Simulation summary

Zr₃CuN (space group Pmmm, no. 47) by MACE-MPA-0 (machine-learned potential) (remark: without LO-TO splitting) -> highest zone-center phonon 489 cm⁻¹
AgAuCa (space group Imm2, no. 44) by r2SCAN (remark: without LO-TO splitting) -> highest zone-center phonon 198 cm⁻¹
CdRh₅ (space group P4/mmm, no. 123), +2.4% uniaxial deformation along [110] by r2SCAN (remark: without LO-TO splitting) -> highest zone-center phonon 228 cm⁻¹
MnRhPtGa (space group F-43m) by r2SCAN (remark: without LO-TO splitting) -> highest zone-center phonon 238 cm⁻¹
SnTi (space group P6₃/mmc, no. 194), at the lattice parameters of TiGe by vdW-DF-C09 (remark: without LO-TO splitting) -> highest zone-center phonon 364 cm⁻¹
Ta₃Ge₅As (space group C2, no. 5) by r2SCAN (remark: without LO-TO splitting) -> highest zone-center phonon 254 cm⁻¹
Co₄RhNb (space group F4̄3m, no. 216) by PBEsol (remark: without LO-TO splitting) -> highest zone-center phonon 383 cm⁻¹
IrNaCs₂Cl₆ (space group Fm3̄m, no. 225), +1.6% strain along [110], no Poisson relaxation by PBEsol (remark: without LO-TO splitting) -> highest zone-center phonon 332 cm⁻¹
γ-InSe (space group R3m, no. 160), -1% (0001) biaxial strain by rev-vdW-DF2 (remark: without LO-TO splitting) -> highest zone-center phonon 221 cm⁻¹; vs lab value: unstrained InSe (gamma (layered), R3m): highest zone-centre phonon 227 cm⁻¹ (Raman)
GaAl2BP4 (space group P3m1) by LDA (remark: without LO-TO splitting) -> highest zone-center phonon 702 cm⁻¹
tetragonal ZrO₂ by PBEsol (remark: without LO-TO splitting) -> highest zone-center phonon 641 cm⁻¹; vs lab value: highest zone-centre phonon 648 cm⁻¹ (tetragonal, powder, Raman spectroscopy)
Ga₂ZnZr (space group P4/mmm, no. 123), under 1.5 GPa by r2SCAN (remark: without LO-TO splitting) -> highest zone-center phonon 248 cm⁻¹
TiCaN₂ (space group Pmmn, no. 59) by PBEsol (remark: without LO-TO splitting) -> highest zone-center phonon 830 cm⁻¹
titanite-type CaSi2O5 (space group C2/c) by r2SCAN (remark: without LO-TO splitting) -> highest zone-center phonon 1025 cm⁻¹
AgMg2InO4 (space group I-42m) by PBEsol (remark: without LO-TO splitting) -> highest zone-center phonon 564 cm⁻¹
AlInSc₂N₄ (space group Cmmm, no. 65) by PET-OMAD-S (machine-learned potential) (remark: without LO-TO splitting) -> highest zone-center phonon 646 cm⁻¹